DFT results

| Crystal | Space group | System | Functional | Calculated max. energy gap near E_F [eV] | Calculated highest occupied to lowest unoccupied eigenvalue gap [eV] | experiment |
|---|---|---|---|---|---|---|
| AlGa5N6 | No. 156 | - | HSE06@PBE | 3.492 | 3.492 | - |
| wurtzite GaP | No. 186 | phosphorus-site germanium (GeP), on 1 of 18 sublattice sites | PBE+D3(BJ) | 1.078 | 0.000 | GaP (P63mc): band gap 2.19 eV (nanostructure, film, 10 K, photoluminescence excitation) |